Calculated properties

HSE06 run on CoTi in Pm-3m, +2% biaxial strain parallel to (110) finished: calculated electronic band gap = 0.00 eV; vs expt.: unstrained CoTi (Pm-3m): band gap = 0 eV (a metal, no gap)
LAK run on niobium finished: V/N = 19.0 Å³/atom; vs expt.: volume = 18.07 Å³/atom (diffraction)
HISS run on C2H4S2 in Pna21, pressurized to 1.5 GPa finished: calculated smallest valence-to-conduction band gap at the same k-point = 3.647 eV
PET-OMat-S (machine-learned potential) run on Hf4NiGaN2 in P-6m2 finished: elastic tensor component C44 = 93.53 GPa, Poisson's ratio (Voigt–Reuss–Hill average) = 0.277, longitudinal sound velocity v_l (polycrystalline) = 4.792 km s⁻¹, transverse acoustic velocity v_T in polycrystalline form = 2.662 km s⁻¹, θ_D^el = 358.1 K
PET-OMat-S (machine-learned potential) run on CoMo4Nb in F-43m (remark: not the ground state) finished: lowest Γ-point phonon frequency excluding acoustic modes (imaginary reported as negative) = 36.39 cm⁻¹
r2SCAN run on CaF2-type nickel disilicide finished: formation energy from the elements = -0.35 eV per atom; vs expt.: formation enthalpy = -20.7 kcal/mol (CaF2 type)
r2SCAN run on InAuNi2 in P4/mmm, -0.75% biaxial strain parallel to (100) finished: V/N = 14.3 Å³/atom
PBEsol run on AlScAgLiSe4 in Aem2 finished: energy per atom referenced to the I-4 atomic arrangement = 48.82 meV/atom
HSE06 run on Ge4Si5C3 in Pm finished: calculated electronic band gap = 0.00 eV
HSE06 run on Sc4P2SbAsO16 in Immm, [010] axis strained uniaxially by -1.2% finished: photon energy at which the absorption coefficient reaches 10 μm⁻¹ = 5.933 eV, reflectance R at λ = 589 nm = 10.85 %, n at 589 nm = 1.982, Im(ñ) at 589 nm = 0.000, n at 193 nm = 2.556, Im(ñ) at 193 nm = 0.257
HSE06 run on ZnCuCaGe2 in I-4m2 finished: formation energy from the elements = -0.39 eV per atom
r2SCAN+D3(BJ) run on Y4H11F in Cm finished: formation energy from the elements = -1.04 eV per atom
PBEsol run on MgCdHg2Se4 in R3m, R3m order with 10% unlike pairs finished: energy per atom referenced to the R3m-ordered phase with 20% unlike pairs = -0.767 meV/atom
SevenNet-l3i5 (machine-learned potential) run on MoZrTi2S8 in P2/m (remark: doubtful: it includes the strain energy of another functional's geometry) finished: formation energy from the elements = -1.13 eV per atom
LDA run on Ir10NbTa in C2/m (remark: doubtful: it includes the strain energy of another functional's geometry) finished: formation energy from the elements = -0.39 eV per atom
PBEsol run on Ti3ZrHf4O4 in Cm, +1.6% biaxial strain parallel to (010) finished: V/N = 14.3 Å³/atom